Within r²SCAN, Mg2ZrPt3 (space group P-3m1) is found to have an atomic volume of 16.8 A^3/atom. Within r2SCAN+rVV10, triclinic C₈H₁₄N₄O₆P₂ (space group P1̄) is found to have an atomic volume of 9.0 A^3/atom. Within r²SCAN, tetragonal Sr₂PtAu₃Zn₄ (space group P4̄m2) is found to have an atomic volume of 20.8 A^3/atom. Within r²SCAN, cubic La₄Ir₃ (space group I4̄3d) is found to have an atomic volume of 25.9 A^3/atom. Within r2SCAN+rVV10, orthorhombic (NO₂)IrF₆ (space group Cmmm) is found to have an atomic volume of 12.4 A^3/atom. Within r2SCAN+rVV10, monoclinic C₇H₄AgBrO₃ (space group P2₁/c) is found to have an atomic volume of 11.4 A^3/atom. trigonal Cs₃Cd₂MnF₉ (space group P3̄m1) was studied in r2SCAN+U, where its atomic volume equals 17.3 A^3/atom. Within r²SCAN, tetragonal Mg₃InGa₁₂ (space group P4/mmm) is found to have an atomic volume of 18.4 A^3/atom. Within r²SCAN, orthorhombic Ca₂Cu₅Au₅ (space group Pmmm) is found to have an atomic volume of 17.6 A^3/atom. ScTi2InN (space group P4/mmm) was studied in r²SCAN, where its atomic volume equals 15.7 A^3/atom. orthorhombic Ag₅AuSn₂ (space group Pbam) was studied in r²SCAN, where its atomic volume equals 18.9 A^3/atom. monoclinic Fe₃Co₂Pt₄ (space group C2/m) was studied in r²SCAN, where its atomic volume equals 13.5 A^3/atom. Within r²SCAN, orthorhombic CoRu₅Ir₆ (space group Immm) is found to have an atomic volume of 13.7 A^3/atom. Within r²SCAN, orthorhombic Th₃VN₆ (space group Cmc2₁) is found to have an atomic volume of 15.7 A^3/atom. TiNb2Sn (space group Ama2) was studied in r²SCAN, where its atomic volume equals 18.4 A^3/atom. orthorhombic KNa₄FeO₄ (space group Pbca) was studied in r2SCAN+U, where its atomic volume equals 14.7 A^3/atom. Within r²SCAN, α-Na₂CuP₂O₇ is found to have an atomic volume of 12.5 A^3/atom. Measurements on Na2CuP2O7 (P21/c) find a volume of 12.65 Å³/atom (diffraction). tetragonal Ta₄MnFe₃ (space group P4/mmm) was studied in r²SCAN, where its atomic volume equals 14.3 A^3/atom. Within r2SCAN+rVV10, LaAs2 (space group Cmce) is found to have an atomic volume of 24.8 A^3/atom. Experiment gives LaAs2 (Cc) a volume of 24.90 Å³/atom (295 K, diffraction). Within r²SCAN, tetragonal SrAu₃In₄ (space group P4/mmm) is found to have an atomic volume of 24.4 A^3/atom. ScAu4Zn2Al (space group R-3m) was studied in r²SCAN, where its atomic volume equals 16.8 A^3/atom. Within r2SCAN+rVV10, rhombohedral Rb₄YAc₃Se₈ (space group R3̄m) is found to have an atomic volume of 34.5 A^3/atom. Within r2SCAN+rVV10, monoclinic C₈H₁₄INO₂Si (space group P2₁) is found to have an atomic volume of 10.2 A^3/atom. orthorhombic Pd₂SnGe (space group Pmn2₁) was studied in r²SCAN, where its atomic volume equals 17.8 A^3/atom.